Simulation summary

| Compound | Space group | lab value | Theory | r2SCAN electronic dielectric constant |
|---|---|---|---|---|
| NaAuF4 | P4/mcc | - | r2SCAN | 2.54 |
| ScKRb2F6 | P2_1/c | - | r2SCAN | 2.06 |
| K2P3 | Fddd | - | r2SCAN | 4.53 |
| AcLiCs2Br6 | Fm-3m | - | r2SCAN | 3.00 |
| Hg3AsS4Br | P6_3mc | - | r2SCAN | 6.57 |
| wurtz-stannite CdLi2SiS4 | - | - | r2SCAN | 4.37 |
| CdBi2S4 | Fd-3m | - | r2SCAN | 8.79 |
| anhydrous lithium hydroxide (LiOH) | Ama2 | - | r2SCAN | 2.32 |
| lead monoselenide (PbSe) | Cmcm | PbSe (NaCl type, Fm-3m): electronic permittivity 25.2 (77 K) | r2SCAN | 15.17 |
| RbF | R3m | RbF (Fm-3m): electronic permittivity 1.96 | r2SCAN | 2.07 |
| CdNa2Se2 | P3m1 | - | r2SCAN | 5.33 |
| PdCuKSe5 | P2_1/m | - | r2SCAN | 8.74 |
| YLaO2I2 | Pmma | - | r2SCAN | 4.72 |
| lithium caesium sulphate (CsLiSO4) | P6_3 | - | r2SCAN | 2.32 |
| defect stannite zinc indium selenide | - | ZnIn2Se4 (I-4): electronic permittivity 6.84 (film, nanostructure, transmittance and reflectance) | r2SCAN | 6.86 |
| alpha-sodium tetrathiophosphate | - | - | r2SCAN | 3.94 |
| Cs3CdBr5 | I4/mcm | - | r2SCAN | 2.90 |
| lutetium oxide fluoride (LuOF) | R-3m | - | r2SCAN | 3.31 |
| GeAsH | P2_13 | - | r2SCAN | 8.74 |
| lithium calcium orthosilicate (Li2CaSiO4) | I-42m | - | r2SCAN | 2.90 |
| NaB2F7 | C2 | - | r2SCAN | 1.64 |
| ReBe3ZnN5 | Cc | - | r2SCAN | 7.19 |
| powellite (calcium molybdenum oxide) | - | - | r2SCAN | 3.75 |
| LiNaTe | P6_3mc | - | r2SCAN | 4.91 |
| InLiRb2F6 | Fm-3m | - | r2SCAN | 2.17 |
| Pt2CsO3 | P-3m1 | - | r2SCAN | 5.58 |
| MgPb2F6 | C2/c | - | r2SCAN | 3.00 |
| NaBiBe4N4 | I422 | - | r2SCAN | 9.51 |
| ScLiCs2I6 | P-3m1 | - | r2SCAN | 3.84 |
| YPb2F7 | C2/c | - | r2SCAN | 3.15 |
| Ruddlesden-Popper barium orthoplumbate | - | - | r2SCAN | 4.63 |
| Tl2CdSnSe4 | I-42m | - | r2SCAN | 8.49 |